Calculated properties

Sc3MgAg2 (P4/mmm) by MS0 => volume 21.1 Å³/atom
La2SeSAt2 (Cm, monoclinic) by rVV10 => highest zone-centre vibration of the computed cell 239.2 cm⁻¹, energy of mixing from LaSAt and LaSeAt in the R-3m structure 12.39 meV/atom
InTi3N (Pm-3m, cubic), uniaxially strained by +1.5% along [001] by MACE-MPA-0 (machine-learned potential) => lowest optical phonon at the zone centre (negative if imaginary) 125.2 cm⁻¹
MnCd2I5Cl (Cm, monoclinic), [100] axis strained by +3%, remaining dimensions unchanged by DSH => largest spin moment on one atom 4.705 μB
SnAlKO4 (I-4, tetragonal) by SevenNet-0+D3(BJ) (machine-learned potential) => volume 17.9 Å³/atom
BaCoCuP2 (I-4m2) by r2SCAN => lowest optical phonon at the zone centre (negative if imaginary) 89.02 cm⁻¹
CdPbF6 (R-3) by SevenNet-l3i5 (machine-learned potential) (remark: without LO-TO splitting) => highest zone-center phonon 494 cm-1
V10TiZr (C2/m, monoclinic) by PET-OMat-S (machine-learned potential) => shear modulus (Hill average) 17.59 GPa, Young's modulus (Hill average) 50.66 GPa, highest zone-centre vibration of the computed cell 259.7 cm⁻¹, Poisson's ratio (Hill average) 0.440, longitudinal speed of sound in a polycrystal 5.143 km/s, transverse speed of sound in a polycrystal 1.688 km/s
CaSr2Sb2 (Cmc21, orthorhombic) by PBEsol (remark: doubtful) => static dielectric constant 17.5
Sn4SSeTe2 (R-3m, rhombohedral), at a pressure of 1.5 GPa by r2SCAN => lowest optical phonon at the zone centre (negative if imaginary) -48.31 cm⁻¹
ZnBeTe2 (Pmn21, orthorhombic) by PBEsol => mean electronic relative permittivity 8.262, long-wavelength refractive index (mean over directions) 2.874
BaSrCa2Sb2O (I4mm) by BLYP => formation energy -1.77 eV/atom
L12 titanium trialuminide, +0.5% (001) biaxial strain by EAM (force field) => lowest optical phonon at the zone centre (negative if imaginary) 225.3 cm⁻¹
SnSi4 (I-4m2, tetragonal) by GFN1-xTB (tight binding) (remark: without LO-TO splitting) => highest zone-center phonon 456 cm-1
Li3PTe4 (I-43m, cubic) by LDA (remark: doubtful: it includes the strain energy of another functional's geometry) => formation energy -0.42 eV/atom
Zn2SSe (R3m, rhombohedral), +2% (0001) biaxial strain by PBEsol => energy relative to the unstrained cell 6.130 meV/atom, mean in-plane stress, positive in tension 2.717 GPa
Ga2Ag2Mg2Se3S3 (P1, triclinic) by HSE06 => density 4.281 g/cm³, mean distance to the nearest neighbour 2.384 Å, lattice constant a 7.040 Å, lattice constant b 7.051 Å, lattice constant c 7.122 Å, mean distance from Se to its 4 nearest neighbours 2.550 Å
Pt3PdNi4 (I4/mmm, tetragonal) by HSEsol => volume 13.2 Å³/atom
PtHfO4 (I41md, tetragonal) by SevenNet-l3i5+D3(BJ) (machine-learned potential) => volume 12.0 Å³/atom
InZnLaSr (F-43m, cubic) by sX-LDA => volume 29.8 Å³/atom
ZnTl2F4 (I4/mmm, tetragonal) by HSE06 => calculated smallest direct gap 4.795 eV
Al4HgZn3Sr2 (Amm2, orthorhombic) by PET-OMAD-S (machine-learned potential) => volume 20.6 Å³/atom
palladium ditelluride (PdTe2) (P-3m1, trigonal), uniaxially strained by -1.5% along [0001] by TM => volume 23.8 Å³/atom [expt.: unstrained PdTe2 (P-3m1): volume 23.90 Å³/atom (113 K, diffraction)]
Ga5NP3As (Imm2, orthorhombic) by PBEsol => volume 18.5 Å³/atom
Mo4WNb3 (P4/mmm, tetragonal) by r2SCAN => lattice constant a 3.201 Å, lattice constant c 12.84 Å, density 10.68 g/cm³, mean distance to the nearest neighbour 2.765 Å
AlV2 (Cmcm, orthorhombic), at a pressure of 9 GPa by r²SCAN+D3(BJ)-ATM => density of states within about 0.2 eV of the Fermi level 0.785 states/eV per atom
In3Ga5Se5S3 (P3m1), -0.75% biaxial strain in the (0001) plane by MGGAC => calculated band gap 1.82 eV
Be5SSe4 (R3m) by PBEsol => elastic Debye temperature 485.9 K
ZnCuZrSc (P4mm, tetragonal) by PBEsol => magnetic moment 0.07 μB/atom
BN (F-43m), +3.6% uniaxial strain along [001] by PBEsol => energy relative to the unstrained cell 16.43 meV/atom, uniaxial stress, positive in tension 26.18 GPa
GePtS3Se (C2/m, monoclinic) by r2SCAN => lowest optical phonon at the zone centre (negative if imaginary) 89.00 cm⁻¹, mean lattice thermal conductivity at 300 K 12.49 W/(m K), mean lattice thermal conductivity at 300 K with a single isotope of each element 12.77 W/(m K)
Co4Fe3Ge (P4/mmm, tetragonal), at a pressure of 8 GPa by r2SCAN (remark: without LO-TO splitting) => highest zone-center phonon 327 cm-1